Measurements on Ta3N5 (Cmcm) find a volume of 12.73 Å³/atom (diffraction) and a formation enthalpy of -849.8 kJ/mol, or -1.101 eV/atom (powder, high-temperature oxide melt drop solution calorimetry). orthorhombic tantalum(V) nitride (compare: mixture) was studied in RPBE, where its RPBE equilibrium volume equals 13.19 Å³/atom and its E_form (GGA-RPBE) equals -0.891 eV/atom.
Within RPBE, rhombohedral LiTh4Sb2Te3 in R-3m (compare: mixture) is found to have a RPBE equilibrium volume of 32.13 Å³/atom and an E_form (GGA-RPBE) of -1.002 eV/atom.
Within RPBE, Ta4N5 in I4/m (compare: mixture) is found to have a RPBE equilibrium volume of 11.47 Å³/atom and an E_form (GGA-RPBE) of -0.906 eV/atom.
In the lab, HfN (Fm-3m) shows a volume of 11.53 Å³/atom (diffraction) and a formation enthalpy of -368.84 kJ/mol (298 K). Within RPBE, rock-salt hafnium nitride in Fm-3m (compare: structure) is found to have a RPBE equilibrium volume of 11.96 Å³/atom and an E_form (GGA-RPBE) of -1.464 eV/atom.
Within RPBE, orthorhombic Hf-Ti-Al compound Hf2Ti5Al13 in Pmmm (compare: mixture) is found to have a RPBE equilibrium volume of 16.92 Å³/atom and an E_form (GGA-RPBE) of -0.407 eV/atom.
Within RPBE, orthorhombic La-Co-Ga compound LaCo2Ga8 in Pbam (compare: mixture) is found to have a RPBE equilibrium volume of 17.24 Å³/atom and an E_form (GGA-RPBE) of -0.365 eV/atom.
LiBaHTe in P3m1 (compare: mixture) was studied in RPBE, where its RPBE equilibrium volume equals 25.13 Å³/atom and its E_form (GGA-RPBE) equals -1.054 eV/atom.
Within RPBE, hexagonal tantalum tungsten silicide TaWSi4 in P6222 (compare: mixture) is found to have a RPBE equilibrium volume of 14.31 Å³/atom and an E_form (GGA-RPBE) of -0.340 eV/atom.
When RuSi (phase not stated) is measured, the formation enthalpy is -84.098 kJ/mol. CsCl-type ruthenium monosilicide in Pm-3m (compare: structure) was studied in RPBE, where its RPBE equilibrium volume equals 12.83 Å³/atom and its E_form (GGA-RPBE) equals -0.603 eV/atom.
Within RPBE, cubic dysprosium nickel silicide Dy6Ni16Si7 in Fm-3m (compare: mixture) (remark: 4f levels left out) is found to have a RPBE equilibrium volume of 14.43 Å³/atom and an E_form (GGA-RPBE) of -0.648 eV/atom.
Within RPBE, monoclinic LuCCl in C2/m (compare: mixture) is found to have a RPBE equilibrium volume of 22.56 Å³/atom and an E_form (GGA-RPBE) of -1.140 eV/atom.
When SrO2 (I4/mmm) is measured, the volume is 13.76 Å³/atom (diffraction) and the formation enthalpy is -633.4 kJ/mol (298 K). tetragonal strontium peroxide (SrO2) in I4/mmm (compare: structure) was studied in RPBE, where its RPBE equilibrium volume equals 15.37 Å³/atom and its E_form (GGA-RPBE) equals -1.701 eV/atom.
In the lab, Li3P (P63/mmc) shows a volume of 14.63 Å³/atom (167 K, diffraction). cubic lithium phosphide (Li3P) in Fm-3m (compare: structure) was studied in RPBE, where its RPBE equilibrium volume equals 13.55 Å³/atom and its E_form (GGA-RPBE) equals -0.650 eV/atom.
full-Heusler YPd2Bi (compare: mixture) was studied in RPBE, where its RPBE equilibrium volume equals 21.59 Å³/atom and its E_form (GGA-RPBE) equals -0.727 eV/atom.
Within RPBE, hexagonal W2CO2 in P63/mmc (compare: mixture) is found to have a RPBE equilibrium volume of 13.30 Å³/atom and an E_form (GGA-RPBE) of -1.109 eV/atom.
AcAlO3 in Pm-3m (compare: mixture) was studied in RPBE, where its RPBE equilibrium volume equals 12.01 Å³/atom and its E_form (GGA-RPBE) equals -3.039 eV/atom.
full-Heusler YPd2Sb (compare: mixture) was studied in RPBE, where its RPBE equilibrium volume equals 20.38 Å³/atom and its E_form (GGA-RPBE) equals -0.836 eV/atom.
Experimentally, HgSe (F-43m) has a volume of 27.98 Å³/atom (diffraction) and a formation enthalpy of -59.413 kJ/mol (sphalerite, 298 K). zinc-blende mercury selenide (compare: structure) was studied in RPBE, where its RPBE equilibrium volume equals 32.06 Å³/atom and its E_form (GGA-RPBE) equals -0.062 eV/atom.
Experiment gives Ni2In (P63/mmc) a volume of 12.97 Å³/atom (diffraction). Within RPBE, hexagonal Ni2In (compare: mixture) is found to have a RPBE equilibrium volume of 14.59 Å³/atom and an E_form (GGA-RPBE) of -0.001 eV/atom.